Calculated properties

With GGA-PBE, we obtain for Cr3PtN (Pm-3m) a maximum magnetic moment on an individual atom of 1.64 μ_B, a volume magnetization μ_0M of 0.22 T, a magnitude of the spin polarization at the Fermi level of 11 % and a FM stabilisation energy against the most favourable competing order of -97 meV per magnetic atom.

With GGA-PBEsol, we obtain for Bi2CoFeO6 (P4mm) a maximum magnetic moment on an individual atom of 3.23 μ_B, a volume magnetization μ_0M of 0.09 T and a FM stabilisation energy against the most favourable competing order of -350 meV per magnetic atom.

Calculations on SrNi4O5 (R-3m) with r²SCAN yield a maximum magnetic moment on an individual atom of 1.61 μ_B, a volume magnetization μ_0M of 0.00 T and a FM stabilisation energy against the most favourable competing order of -115 meV per magnetic atom.

With r2SCAN+rVV10, we obtain for TaNiAl (Cmcm) (remark: the magnetic order is undecided) a maximum magnetic moment on an individual atom of 0.28 μ_B, a volume magnetization μ_0M of 0.00 T, a magnitude of the spin polarization at the Fermi level of 0.0 % and a FM stabilisation energy against the most favourable competing order of -3 meV per magnetic atom.

Calculations on FeMoN2 (Cm) with r²SCAN yield a maximum magnetic moment on an individual atom of 3.32 μ_B, a volume magnetization μ_0M of 0.00 T and a magnitude of the spin polarization at the Fermi level of 0.0 %.

Calculations on Mn6Cr2O9 (R-3) with r2SCAN+U yield a maximum magnetic moment on an individual atom of 4.14 μ_B, a volume magnetization μ_0M of 0.00 T and a FM stabilisation energy against the most favourable competing order of -47 meV per magnetic atom.

Calculations on EuBe3Al2O7 (Cm) with r²SCAN yield a maximum magnetic moment on an individual atom of 6.78 μ_B.

With r2SCAN+U, we obtain for Fe2OF4 (P-1) a maximum magnetic moment on an individual atom of 3.99 μ_B, a volume magnetization μ_0M of 0.00 T and a FM stabilisation energy against the most favourable competing order of -179 meV per magnetic atom.

Calculations on SrPaCu10 (R3m) with r²SCAN (remark: the magnetic order is undecided) yield a maximum magnetic moment on an individual atom of 0.11 μ_B, a volume magnetization μ_0M of 0.01 T, a magnitude of the spin polarization at the Fermi level of 0.0 % and a FM stabilisation energy against the most favourable competing order of 1 meV per magnetic atom.

With r2SCAN+rVV10, we obtain for La4NiMn3O12 (R-3) a maximum magnetic moment on an individual atom of 3.60 μ_B, a volume magnetization μ_0M of 0.65 T and a FM stabilisation energy against the most favourable competing order of 12 meV per magnetic atom.

Calculations on tetragonal Heusler Rh2FeSb with GGA-PBE yield a maximum magnetic moment on an individual atom of 2.94 μ_B, a volume magnetization μ_0M of 0.65 T, a magnitude of the spin polarization at the Fermi level of 36 % and a FM stabilisation energy against the most favourable competing order of 68 meV per magnetic atom. Measurements on Rh2FeSb (phase not stated) find a saturation moment per atom of 0.7 μB (77 K, in 7 kOe).

Calculations on distrontium rhodate (Cmce) with r²SCAN yield a maximum magnetic moment on an individual atom of 0.52 μ_B, a volume magnetization μ_0M of 0.12 T, a magnitude of the spin polarization at the Fermi level of 100 % and a FM stabilisation energy against the most favourable competing order of 1 meV per magnetic atom.

Calculations on Li9Co2Al3 (P4/mmm) with GGA-PBE yield a maximum magnetic moment on an individual atom of 0.28 μ_B, a volume magnetization μ_0M of 0.03 T, a magnitude of the spin polarization at the Fermi level of 20 % and a FM stabilisation energy against the most favourable competing order of 0.0 meV per magnetic atom.

With r2SCAN+U, we obtain for Sr2FeMoO6 (P21/c) a maximum magnetic moment on an individual atom of 3.94 μ_B, a volume magnetization μ_0M of 0.38 T and a FM stabilisation energy against the most favourable competing order of -91 meV per magnetic atom. Experimentally, Sr2FeMoO6 (I4/m) has a saturation magnetisation of 0.25 T (298 K).

With r²SCAN, we obtain for Ce2In4GaBi (I4/mmm) a maximum magnetic moment on an individual atom of 0.98 μ_B, a volume magnetization μ_0M of 0.00 T, a magnitude of the spin polarization at the Fermi level of 0.0 % and a FM stabilisation energy against the most favourable competing order of -44.1 meV per magnetic atom.

Calculations on Ba2FeGe2O7 (P-421m) with r2SCAN+U yield a maximum magnetic moment on an individual atom of 3.36 μ_B, a volume magnetization μ_0M of 0.00 T and a FM stabilisation energy against the most favourable competing order of -2 meV per magnetic atom.

With r²SCAN, we obtain for CaUF6 (P2_1/m) (remark: the magnetic order is undecided) a maximum magnetic moment on an individual atom of 1.68 μ_B, a volume magnetization μ_0M of 0.00 T and a FM stabilisation energy against the most favourable competing order of 0.0 meV per magnetic atom.

Calculations on Ni3HF5 (Pmn2_1) with r2SCAN+U yield a maximum magnetic moment on an individual atom of 1.67 μ_B, a volume magnetization μ_0M of 0.00 T and a FM stabilisation energy against the most favourable competing order of -60 meV per magnetic atom.

With r2SCAN+U, we obtain for Fe5Ti3O12 (P1) a maximum magnetic moment on an individual atom of 3.92 μ_B, a volume magnetization μ_0M of 0.67 T and a FM stabilisation energy against the most favourable competing order of -68.2 meV per magnetic atom.

With r²SCAN, we obtain for ScVH4 (P4/mmm) (remark: the magnetic order is undecided) a maximum magnetic moment on an individual atom of 1.22 μ_B, a volume magnetization μ_0M of 0.00 T, a magnitude of the spin polarization at the Fermi level of 0.0 % and a FM stabilisation energy against the most favourable competing order of -1 meV per magnetic atom.

Calculations on MnVO3 (P-1) with r²SCAN yield a maximum magnetic moment on an individual atom of 3.91 μ_B, a volume magnetization μ_0M of 0.00 T and a FM stabilisation energy against the most favourable competing order of -12 meV per magnetic atom.

Calculations on Zr4CoP (I422) with r²SCAN yield a maximum magnetic moment on an individual atom of 1.31 μ_B, a volume magnetization μ_0M of 0.00 T, a magnitude of the spin polarization at the Fermi level of 0.0 % and a FM stabilisation energy against the most favourable competing order of -109.5 meV per magnetic atom.

With r²SCAN, we obtain for Ba2MnTiO6 (R-3m) a maximum magnetic moment on an individual atom of 2.51 μ_B, a volume magnetization μ_0M of 0.00 T and a FM stabilisation energy against the most favourable competing order of -11 meV per magnetic atom.

With r²SCAN, we obtain for copper(II) oxide (P6_222) a maximum magnetic moment on an individual atom of 0.53 μ_B, a volume magnetization μ_0M of 0.00 T and a FM stabilisation energy against the most favourable competing order of -87 meV per magnetic atom. Experimentally, CuO (C2/c) has an ordered moment of 0.64 μB (for Cu).